We ran GGA-PBEsol on CaAlSbS (#160) and found that its average volume per atom is 29.9 A^3/atom.

When Hf6CuGa2 (P-62m) (at 8 GPa) is calculated with r²SCAN, the average volume per atom is 18.2 A^3/atom.

When LiLaTe2 (#166) is calculated with MACE-MPA-0+D3(BJ) (machine-learned potential), the average volume per atom is 29.9 A^3/atom.

When Mn5Al3 (#140) is calculated with GGA-PBEsol, the average volume per atom is 12.6 A^3/atom.

In the lab, unstrained ZrPtGe (Pnma) shows a volume of 16.91 Å³/atom (295 K, diffraction). When ZrPtGe (#62) ((001) in-plane biaxial strain of +0.5%) is calculated with r²SCAN, the average volume per atom is 17.2 A^3/atom.

We ran GGA-PBEsol on CoPtPd5 (#160) and found that its average volume per atom is 14.1 A^3/atom.

We ran GGA-PBEsol on Mo6PtNi2 (#164) and found that its average volume per atom is 14.4 A^3/atom.

We ran r²SCAN on ZnH2 (P42/mnm) and found that its average volume per atom is 8.5 A^3/atom.

When MnAl2Ge (#63) (antiferromagnetic order between adjacent (001) planes) is calculated with r²SCAN, the average volume per atom is 14.9 A^3/atom.

When CuInTe2 (I-42d) is measured, the volume is 29.33 Å³/atom (diffraction). We ran SevenNet-0 (machine-learned potential) on CuInTe2 (#122) and found that its average volume per atom is 31.2 A^3/atom.

As measured, SrCO3 (Pnma) has a volume of 12.84 Å³/atom (diffraction). When post-aragonite SrCO3 is calculated with MACE-MPA-0 (machine-learned potential), the average volume per atom is 12.3 A^3/atom.

We ran GGA-PBEsol on Pt4CuZn3 (I4/mmm) and found that its average volume per atom is 13.8 A^3/atom.

We ran PET-OMat-S (machine-learned potential) on Cu3PtZn (C2/c) and found that its average volume per atom is 13.1 A^3/atom.

When CsRbPb2Br6 (#123) is calculated with GGA-PBEsol, the average volume per atom is 40.4 A^3/atom.

When ScTi5N6 (#12) (external pressure of 4 GPa) is calculated with PET-OMat-S (machine-learned potential), the average volume per atom is 9.7 A^3/atom.

We ran r2SCAN+D3(BJ) on Ga2TeSe (P63mc) (-0.8% biaxial strain in the (0001) plane) and found that its average volume per atom is 27.1 A^3/atom.

Experimentally, YN (Fm-3m) has a volume of 14.50 Å³/atom (diffraction). When rock-salt YN (#225) is calculated with MACE-MPA-0+D3(BJ) (machine-learned potential), the average volume per atom is 14.5 A^3/atom.

We ran GGA-PBEsol on TaSiC2 (P-4m2) and found that its average volume per atom is 12.2 A^3/atom.

When SnTe3 (#129) (initial space group P4/nmm) is calculated with r2SCAN+rVV10, the average volume per atom is 31.6 A^3/atom.

We ran rev-vdW-DF2 on TiMo2SSe5 (#156) and found that its average volume per atom is 20.1 A^3/atom.

We ran GFN1-xTB (tight binding) on ordered PbS0.2Se0.8 (#12) ((001) in-plane biaxial strain of +2%) and found that its average volume per atom is 25.8 A^3/atom.

When Hf5Ir4Pd (#123) is calculated with GGA-PBEsol, the average volume per atom is 17.0 A^3/atom.

When Al4P3Bi (#121) is calculated with GGA-PBEsol, the average volume per atom is 22.8 A^3/atom.

We ran GGA-PBEsol on Cd4ZnHgSe5Te (#8) ([001] axis strained uniaxially by +1.5%) and found that its average volume per atom is 28.4 A^3/atom.